Simulation summary

formula	space group	system	functional	remark	result	expt.
ordered GaAs0.75P0.25	Cm, monoclinic	-	PBE+D3+SOC	-	electron band mass 0.09 m0	GaAs0.75P0.25 (alloy, F-43m): electron mass = 0.15 m_e (5.7e+18 carriers per cm³, 300 K, n-type, reflectivity and Faraday rotation)
ordered Sn0.25Ge0.125Si0.625	P-42m, tetragonal	-	r2SCAN meta-GGA	-	aggregate shear-wave velocity V_S 3.630 km/s; Debye temperature (elastic) 415.9 K	-
Mg6S5Se	P3m1, trigonal	-	DFT-LDA	-	calculated direct band gap 2.680 eV	-
CdZnAsCl	P3m1, trigonal	-	DFT-LDA	-	enthalpy of formation -0.42 eV atom⁻¹	-
titanium monoaluminide	P-6m2, hexagonal	(0001) in-plane biaxial strain of +2%, no out-of-plane cell relaxation	DFT (PBE)	-	lowest zone-centre optic mode frequency (negative when imaginary) 175.1 cm^-1	-
iron thiophosphate	C2/m, monoclinic	(001) in-plane biaxial strain of +1.2%	optB88-vdW	not the ground state	max. atomic spin moment m_s 3.287 μ_B; E_strained − E_unstrained 2.580 meV atom⁻¹; mean biaxial stress (tension positive) 1.768 GPa	unstrained FePS3 (monoclinic layered, C2/m): ordered moment = 4.52 μB (single crystal, for Fe, 2 K, single-crystal neutron diffraction)
monoclinic GaAlO3	C2/m	-1.6% uniaxial strain along [100]	CHGNet 0.3.0+D3(BJ) (machine-learned potential)	-	volume per atom 10.1 Å^3/atom	-
PdMnSi	P-62m, hexagonal	-	DFT (PBEsol)	-	calculated energy gap 0.00 eV	-
nickel	Fm-3m, cubic	(001) in-plane biaxial strain of +0.75%	WC	-	average DOS within approximately ±0.2 eV of the Fermi level 1.712 states/eV per atom; average band velocity magnitude at E_F 2.795 10⁵ m/s; electron spin polarization in an energy window around E_F -79.31 %; max. atomic spin moment m_s 0.689 μ_B	unstrained Ni (fcc, Fm-3m): ordered moment = 0.6 μB (for Ni, 0 K, neutron diffraction)
Hf2TiGeO8	Cm	-	DFT-LDA	-	calculated energy gap 3.01 eV	-
B2 NiTi	-	-	r2SCAN meta-GGA	-	volume per atom 13.4 Å^3/atom	NiTi (P21/m): volume = 13.73 Å³/atom (diffraction)
SnSTe	R3m, rhombohedral	-	SevenNet-l3i5 (machine-learned potential)	doubtful: it includes the strain energy of another functional's geometry	enthalpy of formation -0.03 eV atom⁻¹	-
hexagonal zinc monoselenide	-	-	DFT-LDA	-	bulk modulus B 71 GPa	ZnSe (F-43m): bulk modulus = 64 GPa
MoReS4	P-6m2	-	PW91	-	average DOS within approximately ±0.2 eV of the Fermi level 0.619 states/eV per atom	-
PtSe	P4_2/mmc, tetragonal	-	DFT-LDA	doubtful	average DOS within approximately ±0.2 eV of the Fermi level 0.165 states/eV per atom	-
barium monosulfide	Pm-3m, cubic	-	GW (G₀W₀@LDA)	-	calculated energy gap 2.81 eV	BaS (rock salt, Fm-3m): band gap = 3.8 eV (indirect)
ZnSnCSe	I2_12_12_1, orthorhombic	-	DFT (PBE)	-	enthalpy of formation 0.26 eV atom⁻¹	-
ordered Hf0.5Ti0.5CO4	I-4m2, tetragonal	pressure: 1.5 GPa	DFT (PBEsol)	-	volume per atom 8.7 Å^3/atom	-
CdGa2O4	I-4	-	DFT (PBEsol)	-	C33 78.61 GPa; C44 40.81 GPa; Poisson's ratio (Hill) 0.350; longitudinal sound speed in the polycrystalline material 4.688 km/s; aggregate shear-wave velocity V_S 2.249 km/s; Debye temperature (elastic) 310.3 K	-
Pb2LaNbO6	Fm-3m, cubic	-	SCAN	-	electron band mass 0.30 m0	-
GeSb2SeTe3	R3m, rhombohedral	-	rev-vdW-DF2	-	a 4.231 Å; unit-cell parameter c 39.11 Å; mass density 6.390 g/cm³; mean nearest-neighbour distance 2.950 Å; d_min(Se–first shell) 2.861 Å; largest Se–ligand distance in the first coordination shell 2.861 Å	-
TiSeTe	-	sheet	PBE+SOC	-	average DOS within approximately ±0.2 eV of the Fermi level 0.449 states/eV per atom	-
Hf3Zr2C4N	Cm	-2% biaxial strain in the (100) plane	DFT (PBEsol)	-	a 10.86 Å; b-axis length 3.196 Å; unit-cell parameter c 7.827 Å; mass density 10.89 g/cm³; mean nearest-neighbour distance 2.261 Å; d_min(Zr–first shell) 2.268 Å	-
ScGa2In3N6	C2/m, monoclinic	+2% axial strain in the [001] direction	mBJ	-	electron band mass 0.19 m0	-
D019 Ti3Ga	P6_3/mmc, hexagonal	-1.5% axial strain in the [11-20] direction	r2SCAN+rVV10	-	E_strained − E_unstrained 1.513 meV atom⁻¹; uniaxial normal stress (compression negative) -2.145 GPa	-
distrontium iridium tetroxide	I4/mmm, tetragonal	pressure: 4.5 GPa	DFT (PBE)	-	volume per atom 13.8 Å^3/atom	Sr2IrO4 (I41/acd) at ambient pressure: volume = 13.89 Å³/atom (diffraction)
MoWN2	P4/mmm	-	SevenNet-l3i5 (machine-learned potential)	-	C11 289.9 GPa; C12 476.1 GPa; C13 263.9 GPa; C33 428.5 GPa; C44 -92.43 GPa	-
Nb3MoO8	Cmmm, orthorhombic	(100) in-plane biaxial strain of -3%, no out-of-plane cell relaxation	r2SCAN meta-GGA	-	average DOS within approximately ±0.4 eV of the Fermi level 0.257 states/eV per atom; electron spin polarization in an energy window around E_F -16.61 %; max. atomic spin moment m_s 1.865 μ_B; E_strained − E_unstrained 47.48 meV atom⁻¹; mean biaxial stress (tension positive) -22.65 GPa	-
B4PN3	P-43m, cubic	-	PET-OMAD-S (machine-learned potential)	-	volume per atom 7.3 Å^3/atom	-
Hf4SeS3Te4	-	sheet, -2% biaxial strain in its plane	MACE-MPA-0 (machine-learned potential)	-	E_strained − E_unstrained 6.574 meV atom⁻¹; average in-plane stress σ_2D (+ tensile, − compressive) -1.272 N/m	-
Ca3Ag3P2Bi	P-6, hexagonal	-	PET-OMat-S (machine-learned potential)	-	volume per atom 22.5 Å^3/atom	-
ordered Ga0.5Al0.5Sb0.25As0.75	Fmm2, orthorhombic	shear strain of +3.6% between the [001] and [010] directions	PET-OMat-S (machine-learned potential)	-	E_strained − E_unstrained 4.767 meV atom⁻¹; shear stress component 1.671 GPa	-